MACE-MPA-0 (machine-learned potential) predicts that a neutral scandium-on-aluminum antisite defect (Sc_Al) in AlPt3Sc2 (R-3m, #166) (24-atom cell, from the pure elements) has a formation energy of 0.59 eV. r²SCAN+SOC predicts that a neutral vacant zinc site (Va_Zn) in La2Pd5Zn2 (P4/mmm, #123) (36-atom cell, from the pure elements) (remark: doubtful: it includes the strain energy of another functional's geometry) has a formation energy of 1.21 eV. DFT (r2SCAN) predicts that the (001) surface of Fe4Pd2Pt3 (C2/m, #12) (7.7 Å film) has a work function of 4.78 eV. DFT (r2SCAN) gives a neutral boron self-interstitial (B_i) in B2O6PbZr (R-3, #148) (30-atom cell, from the pure elements) a formation energy of 3.73 eV. hybrid DFT (HSE06) predicts that HfSe3 (hafnium triselenide) (P2_1/m, #11) has a calculated widest gap near the Fermi level of 0.948 eV and a calculated gap between filled and empty levels of 0.948 eV. In experiments on HfSe3 (P21/m), the band gap is 1.02 eV. PET-MAD-S 1.6 (machine-learned potential) predicts that HgBi2 (P-3m1) has an elastic constant C44 of 10.55 GPa, a Poisson's ratio (Hill average) of 0.300, a longitudinal speed of sound in a polycrystal of 1.968 km/s, a transverse speed of sound in a polycrystal of 1.052 km/s and an elastic Debye temperature of 108.6 K. hybrid DFT (HSE06) gives the (100) surface of Cu2FeRh (I-4m2, #119) (7.3 Å film) a work function of 4.32 eV. hybrid DFT (HSE06) gives the (100) surface of AlCaCu (Pnma, #62) (3.5 Å film) (remark: doubtful) a density of states within about 0.2 eV of the Fermi level of 0.433 states/eV per atom. r²SCAN+rVV10 predicts that the (110) surface of PdPt3W2 (Pmm2, #25) (9.0 Å film) has a work function of 5.37 eV. r²SCAN+rVV10 predicts that calcium substituting for niobium (Ca_Nb) in rhombohedral potassium niobate (R3m, #160) (1 in 7) has a calculated widest gap near the Fermi level of 2.809 eV and a calculated gap between filled and empty levels of 0.543 eV. HSE06+D3(BJ) gives a neutral Se-on-S antisite in TiPt2S2Se4 (P-3m1) (36-atom cell) a density of states within about 0.4 eV of the Fermi level of 0.176 states/eV per atom. PBE0 gives a neutral vacant iron site (Va_Fe) in Ba3Fe2O9Ti (P-3m1, #164) (30-atom cell) a net spin moment of the cell of 10 μB and a largest spin moment on one atom of 2.620 μB.